Computed values

DFT (r2SCAN) predicts that Pb4MgSeTe4 [I4/mmm] has a calculated density of 7.307 g cm⁻³, an average nearest-neighbor distance of 2.991 Å, a lattice parameter along the a axis of 4.563 Å, a length of lattice vector c of 31.49 Å and a mean Mg-site bond distance (CN = 6) of 3.099 Å.
DFT (r2SCAN) predicts that La3Cu3Sb4 [I-43d] (+1.5% biaxial (110) strain at constant perpendicular cell length) has a strong-absorption edge at α = 10 × 10⁴ cm⁻¹ of 1.280 eV, a R at 589 nm of 50.27 %, a real refractive index (589 nm) of 4.376, a k at 589 nm of 2.509, a real refractive index (193 nm) of 1.225 and a k at 193 nm of 2.117.
r2SCAN+D3(BJ) gives C14H4Br6N4 [P-1] an E_form of 0.0 eV atom⁻¹.
DFT (r2SCAN) predicts that Mg3MoN3 [Cmcm] ((001) plane strained biaxially by -0.8%) has a V/N of 11 Å^3/atom.
DFT (r2SCAN) predicts that Zn2GaMg [Pmma] has an E_form of 0.0 eV atom⁻¹.
HSEsol gives IrSiP [Pmn21] a calculated VBM–CBM gap of 0.5 eV.
HSEsol predicts that MgZn3SeTe3 [Amm2] has a calculated VBM–CBM gap of 1.5 eV.
hybrid DFT (HSE06) gives MgCdZn2S4 [R3m] (+1.5% biaxial (0001) strain at constant perpendicular cell length) a calculated VBM–CBM gap of 2.7 eV.
sX-LDA gives W2MoSe6 [P-6m2] (-0.75% biaxial strain in the (0001) plane) a calculated lowest direct band-gap energy E_dir of 1.663 eV.
hybrid DFT (HSE06) gives Sr5Ag [P4/mmm] a V/N of 48 Å^3/atom.
DFT-PBEsol predicts that Ba2Pd4AuP3 [P-4m2] has an E_form of -0.7 eV atom⁻¹.
hybrid DFT (HSE06) gives Cd7BeS6Se2 [P3m1] (+2% biaxial strain in the (11-20) plane) a calculated VBM–CBM gap of 1.5 eV.
PET-OMat-S (machine-learned potential) gives PbIn2Te4 [I422] a lowest ω_opt(Γ) (< 0 if imaginary) of -51.08 1/cm.
r2SCAN+D3(BJ) gives WCl3Br [C2/m] (at 1 gigapascals) a V/N of 23 Å^3/atom.
PET-OMat-S (machine-learned potential) gives Zr4HfVN6 [C2/m] an E_form of -1.4 eV atom⁻¹.
Experiment gives Cd0.5Zn0.5S0.5Se0.5 (wurtzite, P63mc) a band gap of 2.43 eV (film, 300 K, optical transmission). HSE06@PBE gives CdZnSSe [R3m] (on the lattice of MgZnSSe) a calculated VBM–CBM gap of 2.3 eV.
DFT-PBEsol gives La5Cu4Al [P4/mmm] a V/N of 24 Å^3/atom.
DFT-PBEsol predicts that Hf4FeCu3 [Pmmm] ((001) plane strained biaxially by +0.8%) has a lattice parameter along the a axis of 3.139 Å, a lattice parameter b of 4.567 Å, a length of lattice vector c of 8.948 Å, a calculated density of 12.43 g cm⁻³, an average nearest-neighbor distance of 2.699 Å and a smallest first-neighbour distance of copper of 2.710 Å.
PET-OMat-S (machine-learned potential) predicts that Pt5Cu2Al7 [Cmmm] ((001) plane strained biaxially by -1.6%) has a V/N of 14 Å^3/atom.
DFT (r2SCAN) gives MnCu2NiTe4 [P-42m] a net spin moment of 0.0 μB per atom.
HISS+SOC gives TaW7 [I4/mmm] a V/N of 16 Å^3/atom.
Measurements on Fe0.75Pt0.25 (Pm-3m) find a saturation moment per atom of 2.15 μB. revTPSS predicts that Fe3Pt [Immm] has a net spin moment of 2.2 μB per atom.
PET-OMat-S (machine-learned potential) predicts that K2TeBrCl5 [I4mm] (ε_[100] = +1.2%, uniaxial) has a V/N of 34 Å^3/atom.
DFT-PBEsol predicts that alpha-NbO2 [I41/a] (remark: without LO-TO splitting) has a highest optical phonon frequency at Γ of 747 1/cm.
SevenNet-0 (machine-learned potential) gives Sr6CSCl6 [P4/mmm] a lowest ω_opt(Γ) (< 0 if imaginary) of 36.44 1/cm.
In the lab, unstrained Zn2SiO4 (willemite, R-3) shows a band gap of 5.4 eV. DD-r2SCANH predicts that modified spinel zinc orthosilicate ((001) plane strained biaxially by +3%) has a calculated VBM–CBM gap of 5.2 eV.
DFT-PBEsol predicts that YAuO2 [P63/mmc] has an E_form of -2.3 eV atom⁻¹.
DFT-PBEsol gives IrMn [P4/mmm] (+1% biaxial strain in the (001) plane) a net spin moment of 0.0 μB per atom.
rev-vdW-DF2 predicts that Pb2HgS2Cl2 [C2/m] has a calculated density of 6.207 g cm⁻³, an average nearest-neighbor distance of 2.723 Å, a lattice parameter along the a axis of 14.23 Å, a lattice parameter b of 4.183 Å, a cell angle beta (conventional cell) of 125.3 degrees and a mean Cl-site bond distance (CN = 6) of 3.247 Å.
SevenNet-l3i5 (machine-learned potential) gives Sr2Cd2As3 [C2/m] (remark: without LO-TO splitting) a highest optical phonon frequency at Γ of 203 1/cm.
PET-OMat-S (machine-learned potential) gives tetragonal La2CoO4 [I4/mmm] a c44 of 55.28 GPa, an isotropic Poisson ratio (VRH) of 0.254, a polycrystalline longitudinal elastic wave velocity vl of 4.994 km/s, a polycrystalline shear wave velocity of 2.869 km/s and an elastic-constant Debye temperature TD of 396.7 K.
DFT-PBEsol gives NbSi5C6 [P-4m2] (remark: without LO-TO splitting) a highest optical phonon frequency at Γ of 868 1/cm.